| formula | symmetry | case | functional | result | experiment |
|---|---|---|---|---|---|
| rock-salt BaSe | Fm-3m | - | PBE | shear modulus (Hill average) 21.28 GPa; Young's modulus (Hill average) 53.34 GPa; elastic constant C11 80.22 GPa; elastic constant C12 13.94 GPa; elastic constant C44 15.70 GPa | - |
| hexagonal diamond Si | - | - | MACE-MPA-0 (machine-learned potential) | shear modulus (Hill average) 53.11 GPa; Young's modulus (Hill average) 132.2 GPa; elastic constant C11 158.6 GPa; elastic constant C12 58.15 GPa; elastic constant C13 32.44 GPa; elastic constant C33 217.0 GPa | Si (Fd-3m): shear modulus = 67 GPa (polycrystal, 298 K); Si (phase not stated): Young's modulus = 160 GPa (membrane material) |
| GaAlAs2 | P3m1 | - | PBEsol | shear modulus (Hill average) 40.03 GPa; Young's modulus (Hill average) 101.0 GPa; elastic constant C11 129.8 GPa; elastic constant C12 47.54 GPa; elastic constant C13 32.81 GPa | - |
| cubic SiC | #216 | with the lattice vectors of GeC | r2SCAN | shear modulus (Hill average) 164.7 GPa; Young's modulus (Hill average) 339.4 GPa; elastic constant C11 296.1 GPa; elastic constant C12 32.79 GPa; elastic constant C44 191.2 GPa | unstrained SiC (F-43m): C11 = 395 GPa; unstrained SiC (zinc blende (3C, beta), F-43m): shear modulus = 192 GPa (quoted earlier experiment); unstrained SiC (β, F-43m): Young's modulus = 400 GPa (ceramic), C12 = 142 GPa (single crystal, 298 K), C44 = 256 GPa (single crystal, 298 K) |
| rhombohedral Al2InYN4 | #160 | - | PET-OMAD-S+D3(BJ) (machine-learned potential) | shear modulus (Hill average) 129.6 GPa; Young's modulus (Hill average) 319.7 GPa; elastic constant C11 394.6 GPa; elastic constant C12 140.9 GPa; elastic constant C13 66.73 GPa; elastic constant C33 462.4 GPa | - |
| tetragonal TiAg2Cs2Se4 | #132 | - | PET-MAD-S 1.6 (machine-learned potential) | shear modulus (Hill average) 13.36 GPa; Young's modulus (Hill average) 33.89 GPa; elastic constant C11 49.34 GPa; elastic constant C12 13.56 GPa; elastic constant C13 15.07 GPa; elastic constant C33 35.49 GPa | - |
| tetragonal AlSrS2F | #123 | - | PBEsol | shear modulus (Hill average) 58.01 GPa; Young's modulus (Hill average) 142.5 GPa; elastic constant C11 158.1 GPa; elastic constant C12 64.74 GPa; elastic constant C13 42.87 GPa | - |
| tetragonal GeSi4C5 | #82 | - | PET-OMat-S (machine-learned potential) | shear modulus (Hill average) 173.5 GPa; Young's modulus (Hill average) 402.5 GPa; elastic constant C11 395.4 GPa; elastic constant C12 81.13 GPa; elastic constant C13 115.5 GPa; elastic constant C33 360.5 GPa | - |
| Cd2SSe | P3m1 | - | PBE | shear modulus (Hill average) 15.75 GPa; Young's modulus (Hill average) 42.57 GPa; elastic constant C11 69.83 GPa; elastic constant C12 39.21 GPa; elastic constant C13 32.93 GPa | - |
| Ba3ZrSn2O9 | Cmmm | - | rigid-ion Morse (force field) | shear modulus (Hill average) 95.96 GPa; Young's modulus (Hill average) 240.4 GPa; Poisson's ratio (Hill average) 0.253; longitudinal speed of sound in a polycrystal 6.504 km/s; transverse speed of sound in a polycrystal 3.742 km/s; elastic Debye temperature 509.8 K | - |
| Fe3Sb | Pm-3m | - | SevenNet-l3i5 (machine-learned potential) | shear modulus (Hill average) 37.21 GPa; Young's modulus (Hill average) 102.1 GPa; elastic constant C11 186.8 GPa; elastic constant C12 106.7 GPa; elastic constant C44 35.42 GPa; Poisson's ratio (Hill average) 0.372 | - |
| rhombohedral Ga3B2P3Sb2 | #160 | - | PET-OMAD-S (machine-learned potential) | shear modulus (Hill average) 39.69 GPa; Young's modulus (Hill average) 102.8 GPa; elastic constant C11 133.1 GPa; elastic constant C12 56.65 GPa; elastic constant C13 48.00 GPa; elastic constant C33 184.2 GPa | - |